Computed values

r2SCAN gives zinc sulfide (space group P3m1) (biaxial ε∥ = -1.5%, (10-10) plane) a strain energy Es of 3.939 meV per atom and an average of the two in-plane principal stresses (tension taken as positive) of -2.168 GPa. AM05 predicts that In2BNP2 (space group Cm) (-2.25% uniaxial strain along [001]) has a D(E) averaged from about 0.2 eV below to about 0.2 eV above EF of 0.037 states/eV per atom. r2SCAN gives CdZn3S3Se (space group R3m) a min. optical phonon freq. at Γ (imag. as negative) of 41.61 cm⁻¹. r2SCAN gives K2AuCl4 (space group P4/mmm) (remark: doubtful: a missing or small moment may come from starting with too little spin, or none) a computed Eg of 0.0 eV. HSE06+BSE gives SrLa2TiO6 (space group C2/m) (remark: doubtful) an Eb (lowest direct exciton) of 0.761 eV, a lowest dipole-allowed exciton energy of 4.382 eV and a refractive index at λ = 589 nm from the Bethe–Salpeter equation of 2.234. PBEsol predicts that CuSi (space group Immm) (under an applied pressure of 5 GPa) has a min. optical phonon freq. at Γ (imag. as negative) of 97.68 cm⁻¹. r2SCAN gives 2H-silver aluminate (+2.25% strain applied along the [1-100] axis) (remark: without LO-TO splitting) a top zone-centre optical mode of 798 cm⁻¹. Measurements on unstrained AgAlO2 (3-layer polytype, R-3m) find a highest zone-centre phonon of 711 cm⁻¹ (powder, Raman). LDA gives ordered Na2S0.5Se0.5 (space group R-3m) (remark: doubtful: it includes the strain energy of another functional's geometry) a ΔHf of -1.1 eV per atom. r2SCAN gives Li2ZnGeS2Se2 (space group C2) (remark: doubtful) a direction-averaged hole mass mh (harmonic mean) of 1.300 m_0. r2SCAN gives AlB4N5 (space group Imm2) (biaxial ε∥ = +2%, (001) plane) a computed Eg of 3.7 eV. HSE06+D3 predicts that palladium dioxide (space group P-3m1) has a calculated density of 6.688 g/cc, an average nearest-neighbour interatomic distance of 1.990 Å, a unit-cell parameter a of 3.024 Å, a c-axis length of 4.338 Å and a mean distance between the palladium site and the 6 closest atoms of 1.990 Å. In experiments on PdO2 (rutile, P42/mnm), the density is 7.44 g/cm³ (powder, pycnometric). SG4 predicts that ordered Cd0.2Hg0.2Zn0.6S (space group R3m) has a ΔHf of -0.6 eV per atom.